DFT-LDA predicts that 2H-silicon carbide (P63mc, No. 186) has a V/N of 10.2 Å^3/atom. When it is measured, the volume is 10.34 Å³/atom (diffraction). DFT (PBE) gives fcc calcium (at 4 GPa) a lattice constant a of 5.215 Å, a ρ of 1.877 g/cc, an average distance from each atom to its closest neighbor of 3.688 Å, a shortest bond length from Ca to its first coordination sphere of 3.688 Å, a longest Ca–X distance (X = first-shell neighbor) of 3.688 Å and a relative change in volume ΔV/V_0 of -15.90 %. In the lab, Ca (Fm-3m) at ambient pressure shows a = 5.582 Å (293 K) and a density of 1.54 g/cm³ (given as relative density). DFT (r2SCAN) predicts that Ge1 Pt2 (P63/mmc, No. 194) has a density of states within about 0.2 eV of the Fermi energy of 0.443 states/eV per atom. SevenNet-l3i5 (machine-learned potential) gives Cu2 Mg2 S3 Se1 (P3m1, No. 156) a bulk modulus of 61 GPa. DFT (r2SCAN) gives Cs2KAgF6 (Fm-3m) a formation energy from the elements of -2.32 eV atom⁻¹. DFT-LDA predicts that Al4 C2 Sn1 (R3m, No. 160) has a V/N of 15.0 Å^3/atom. DFT (PBE) gives C2 Hg1 Pb1 Ti4 (P-6m2, No. 187) a density of states within about 0.2 eV of the Fermi energy of 0.404 states/eV per atom. bond-order (force field) predicts that ordered Cd0.5Zn0.5Te (P3m1, No. 156) (+1% biaxial (0001) strain at constant perpendicular cell length) (remark: without LO-TO splitting) has a maximum zone-center phonon frequency (no LO-TO splitting) of 221 1/cm. PBE+U predicts that Sr4Ni2O7 (Cmce) has a maximum atom-resolved spin moment of 1.310 Bohr magnetons. DFT (PBEsol) gives Al1 B1 N2 (P3m1, No. 156) (-3% biaxial strain parallel to (0001)) a softest optical mode frequency at q = 0 (negative if unstable) of 141.1 1/cm. DFT (PBEsol) predicts that Pb3 Sr1 (Pm-3m, No. 221) has a V/N of 30.1 Å^3/atom. Experimentally, Pb3 Sr1 (P4/mmm) has a volume of 30.84 Å³/atom (diffraction). DFT (PBEsol) predicts that Ag2CuAl (P3m1) (+0.8% uniaxial strain along [11-20]) has a lattice constant a of 2.828 Å, a c of 8.656 Å, a ρ of 8.434 g/cc, an average distance from each atom to its closest neighbor of 2.619 Å, a shortest bond length from Cu to its first coordination sphere of 2.519 Å and a longest Cu–X distance (X = first-shell neighbor) of 2.853 Å. rSCAN gives rock-salt lanthanum antimonide (Fm-3m, No. 225) (+2% biaxial strain parallel to (001)) a calculated energy gap of 0.00 eV. Experimentally, unstrained LaSb (NaCl type, Fm-3m) has a band gap of 0 eV (a metal, no gap). DFT (PBE) gives K2 O6 Ta1 V1 (P4mm, No. 99) (remark: doubtful) a density of states within about 0.2 eV of the Fermi energy of 0.036 states/eV per atom. PW91 gives Fe1 Ni1 Ru2 (C2/m, No. 12) (-2.4% biaxial strain parallel to (001)) a net magnetic moment μ of 0.55 μB per atom. GFN1-xTB (tight binding) gives SiSn (Cm) (+1.5% uniaxial strain along [010], other dimensions held) a strain energy of 1.980 meV per atom and a uniaxial stress σ (positive in tension) of 1.590 GPa. DFT (PBEsol) predicts that Fe1 H1 S2 (Cmcm, No. 63) (at 9 GPa) (remark: doubtful) has a density of states within about 0.2 eV of the Fermi energy of 0.687 states/eV per atom. DFT (PBEsol) gives Pt1 Ru1 (P4/mmm, No. 123) (+1.6% biaxial strain parallel to (001)) a softest optical mode frequency at q = 0 (negative if unstable) of 162.9 1/cm. DFT (PBE) gives lanthanum dititanate (Cmc21, No. 36) (applied [001]–[100] shear of +4.5%) an average distance from each atom to its closest neighbor of 1.973 Å, a shortest bond length from O to its first coordination sphere of 1.776 Å and a longest O–X distance (X = first-shell neighbor) of 2.041 Å. PBE+D3 predicts that Ag2SnF6 (P-31m) has a CBM effective mass of 0.47 m_e. DFT (PBEsol) gives O8 Ti1 V1 W2 (Cmm2, No. 35) a density of states within about 0.4 eV of the Fermi energy of 0.413 states/eV per atom. MEAM (force field) predicts that Fe1 Mn1 Ni2 (C2/m, No. 12) (remark: not the ground state) has a softest optical mode frequency at q = 0 (negative if unstable) of 134.7 1/cm. DFT (PBE) gives a nanosheet of ordered W0.5Mo0.5Se2 (in-plane ε_xx = ε_yy = -1.6%) an ionisation energy of 5.13 eV. DFT (r2SCAN) predicts that Cu4 Mg1 S5 (I-4, No. 82) has a formation energy from the elements of -0.51 eV atom⁻¹.